Computed values

Formula & Symmetry & Case & Theory & Remark & Volume [Å³ per atom] & observed \\
\hline
Au$_5$Li & P$\bar{6}$2m, no. 189 & - & DFT-PBEsol & - & 16 & - \\
Pb$_4$BeS$_4$Te & I4/m, no. 87 & - & MACE-MPA-0 (machine-learned potential) & - & 26 & - \\
copper indium ditelluride & I$\bar{4}$2d, no. 122 & - & DFT-PBEsol & - & 30 & volume 29.33 Å³/atom (diffraction) \\
C$_8$H$_8$OS$_2$ & P$\bar{1}$, no. 2 & - & rVV10 & doubtful: the cell isn't fully relaxed & 10 & volume 10.56 Å³/atom (123 K, diffraction) \\
carbon diselenide & P4$_2$/mnm, no. 136 & - & r2SCAN+rVV10 & - & 30 & - \\
SrCu$_2$SiS$_4$ & I$\bar{4}$2m, no. 121 & - & DFT-PBEsol & - & 19 & - \\
CrPt$_9$Ag$_2$ & P4/mmm, no. 123 & - & MACE-MPA-0 (machine-learned potential) & - & 16 & - \\
MgCu$_2$WN$_4$ & I$\bar{4}$2m, no. 121 & uniaxially strained by -1.5% along [100] & DFT-r2SCAN & - & 12 & - \\
CoPt$_4$Ni$_3$ & I4/mmm, no. 139 & - & DFT-PBEsol & - & 13 & - \\
B2 plutonium monosulphide & - & - & DFT-HSE06 & - & 21 & PuS (Fm-3m): volume 21.14 Å³/atom (diffraction) \\
FeGaAl & I4mm, no. 107 & P = 6 GPa & DFT-HSE06 & - & 12 & - \\
Ni3Al5 & C2/m & -1.5% biaxial strain in the (001) plane & EAM (force field) & - & 13 & - \\
W$_2$CoIrSi$_2$ & R$\bar{3}$m, no. 166 & - & HSE03 & - & 16 & - \\
TaCoP & Pnma & - & PET-OMat-S (machine-learned potential) & - & 13 & - \\
Ba$_4$Au$_2$SbP & P2/m, no. 10 & - & DFT-PBEsol & - & 36 & - \\
TiMoMn4 & F-43m & - & DFT-r2SCAN & - & 12 & - \\
Co$_3$Pd & P$\bar{6}$m2, no. 187 & - & DFT-PBEsol & - & 12 & - \\
Pd$_4$Ag$_5$ & C2/m, no. 12 & +1.5% biaxial strain parallel to (001) & DFT-PBEsol & - & 16 & - \\
Tm$_2$PdPtP$_2$ & P$\bar{4}$m2, no. 115 & - & DFT-r2SCAN & - & 20 & - \\
Ti$_2$VNi$_3$ & R$\bar{3}$m, no. 166 & uniaxially strained by +2% along [1$\bar{1}$00] & MEAM (force field) & - & 14 & - \\
Fr$_4$CaP$_2$ & R$\bar{3}$m, no. 166 & - & DFT-HSE06 & - & 53 & - \\
kotulskite (palladium monotelluride) & P6$_3$/mmc, no. 194 & - & rVV10 & - & 23 & volume 21.17 Å³/atom (diffraction) \\
ScMnGe & P4/nmm & - & DFT-r2SCAN & - & 18 & - \\
Ag$_2$PbSiO$_4$ & P$\bar{6}$m2, no. 187 & - & DFT-PBEsol & - & 15 & - \\
dimanganese nitride & P$\bar{3}$1m, no. 162 & - & DFT-r2SCAN & - & 10 & - \\
Zr$_2$CdC & P6$_3$/mmc, no. 194 & - & PET-OMat-S (machine-learned potential) & - & 19 & - \\
Zr$_3$Pt & Cmcm, no. 63 & - & DFT-r2SCAN & - & 21 & - \\
Si$_2$GeSn & P2/m, no. 10 & +1% biaxial strain parallel to (010) & r2SCAN-L & - & 25 & - \\
NbAu$_2$ & P6/mmm, no. 191 & +3% biaxial strain parallel to (0001) & revTPSS & - & 18 & unstrained NbAu2 (P6/mmm): volume 16.89 Å³/atom (diffraction) \\
Mg$_8$Pt$_4$Pd$_2$ZnIn & P2/m, no. 10 & - & BEEF-vdW & - & 17 & - \\
WRh$_3$ & Pm$\bar{3}$m, no. 221 & - & DFT (LDA) & - & 14 & WRh3 (P63/mmc): volume 14.00 Å³/atom (diffraction) \\
Hf2Ag & Cmmm & - & DFT-r2SCAN & - & 20 & - \\